Simulation summary

[PBEsol] orthorhombic Ti₅C₄O (001) (No. 71), thickness t = 22.8 Å: electron work function = 3.6 eV
[r²SCAN] sigma-Ni₂P₂O₇ (No. 14) (remark: not the ground state): lattice parameter a = 4.462 Å, b = 9.876 Å, c lattice constant = 5.200 Å [experiment: a = 4.475, c = 5.212 Å (diffraction, on the paper's own axes)]
[r²SCAN] rhombohedral FrRhF₆ (112̄0) (No. 148), thickness t = 8.0 Å: electron affinity χ = 7.4 eV
[HSE06] orthorhombic Sc₂S₃ (No. 70), As incorporated on the S sublattice (AsS) (site 1 of 2), 1/24 substitution (remark: doubtful: it includes the strain energy of another functional's geometry): substitution energy E_sub = 3.3 eV
[r²SCAN] Ti6RhCu (I4/mmm): mean atomic volume = 16 Å³ per atom
[HISS] tetragonal ZrAu₂Al₂ (100) (No. 129), thickness t = 4.1 Å: calculated bandgap = 0.0 eV
[HSE06] wolframite-type ScTaO₄, Bi incorporated on the Ta sublattice (BiTa), 1/4 substitution: calculated maximum bandgap in the neighbourhood of the Fermi energy = 3.985 eV, calculated HOMO-LUMO gap = 3.985 eV
[HSE12] trigonal CdZn₂STe₂ (112̄0) (No. 156), thickness t = 6.4 Å: calculated minimum direct energy gap = 2.846 eV
[r²SCAN] hexagonal Zr₆MnSn₂ (No. 189): lattice parameter a = 8.016 Å, c lattice constant = 3.473 Å
[HSE06] Ga3Al2As4Sb (Cm): formation energy per atom = -0.5 eV per atom
[r²SCAN] monoclinic ordered Al₀.₅In₀.₅B₄P₃Sb₂ (No. 6) (remark: doubtful): CBM effective mass = 0.36 m_e
[PBEsol] Y6AuSe5 (C2/m), (010) surface, 6.1 Å film: average nearest-neighbor distance = 2.792 Å, slab thickness d between the centres of the outermost atoms = 4.212 Å, shortest interatomic contact = 2.716 Å
[PBEsol] orthorhombic Ti₂PtAl₃ (No. 65): formation energy per atom = -0.7 eV per atom
[optPBE-vdW] CuB₂C₈N₈, 2D sheet: E_vac − E_VBM = 9.1 eV
[r²SCAN+rVV10] monoclinic Ti₅MnIr₆ (No. 10), vanadium incorporated on the Ti sublattice (next to 8 Ir and 4 Ti), 1/10 substitution (remark: not the ground state): DOS within ~0.4 eV of EF = 0.528 states/eV per atom, spin polarization around the Fermi energy = -0.34 %, M_tot per cell = 10.32 Bohr magnetons, largest on-site spin moment = 3.972 Bohr magnetons
[TM] monoclinic NaLiMgZrSe₄ (No. 10): CBM effective mass = 0.43 m_e
[PBEsol] monoclinic CoNiCu₄ (No. 8): calculated bandgap = 0.0 eV
[SCAN+rVV10] wolframite-type GaTaO₄ (No. 13) (remark: doubtful: it includes the strain energy of another functional's geometry): formation energy per atom = -2.7 eV per atom
[PBEsol] Pd6Sn2Te (P-62m): DOS within ~0.4 eV of EF = 0.347 states/eV per atom
[PBEsol] TiNbCN (C2/m), (100) surface, 8.7 Å film: surface energy per unit area = 1.6 J/m2
[HSE06] cubic IrRhZnSi (110) (No. 216), thickness t = 4.2 Å: calculated bandgap = 0.0 eV
[MACE-MPA-0 (machine-learned potential)] FeCoPt (I4mm): compression modulus = 197 GPa
[PBEsol] Sc6Ag5Sn, (001) film, about 7 Å thick ({110} on the underlying cubic axes), with Cd for the outermost Ag: average nearest-neighbor distance = 2.941 Å, thickness between the outermost atoms = 5.131 Å, distance from a substituted site to the nearest host atom in the film = 2.935 Å
[r²SCAN] monoclinic La₃Au₂Cu₄ (No. 12), neutral antisite La on the Au sublattice (LaAu), supercell size: 27 atoms: average outward breathing displacement of the defect's nearest neighbours = 0.067 Å, maximum displacement of a host atom from its unrelaxed position = 0.419 Å
[PBEsol] monoclinic Ti₂V₃Si₄ (No. 14): lowest zone-centre optic mode frequency (negative when imaginary) = 151.4 cm^-1
[PBEsol] orthorhombic Ca₅Mg₃C₁₆ (No. 69): formation energy per atom = 0.3 eV per atom
[SevenNet-l3i5 (machine-learned potential)] tetragonal ordered CdSn₀.₅Si₀.₅P₂ (No. 82): lowest zone-centre optic mode frequency (negative when imaginary) = 61.33 cm^-1
[PET-MAD-S 1.6 (machine-learned potential)] Zr3TiN4H4 (I4mm): mean atomic volume = 11 Å³ per atom
[SOGGA] rhombohedral YZnAsO (112̄0) (No. 166), thickness t = 3.9 Å: E_vac − E_VBM = 4.6 eV
[r²SCAN] La2IrRh3Ga4 (P-4m2), neutral Ga vacancy (next to 1 Ga, 2 Ir and 2 Rh), 30-atom cell, from the pure elements (remark: doubtful): formation energy E_f = 2.6 eV
[HSEsol] rhombohedral LaYGeSe (No. 160), Sb incorporated on the Ge sublattice (SbGe), 1/7 substitution (remark: doubtful: the average over energy may be far from the value at the Fermi level itself, and can even change the other way): DOS within ~0.4 eV of EF = 0.138 states/eV per atom
[r²SCAN] monoclinic Pd₂InSb (001) (No. 14), thickness t = 9.2 Å: electron work function = 4.4 eV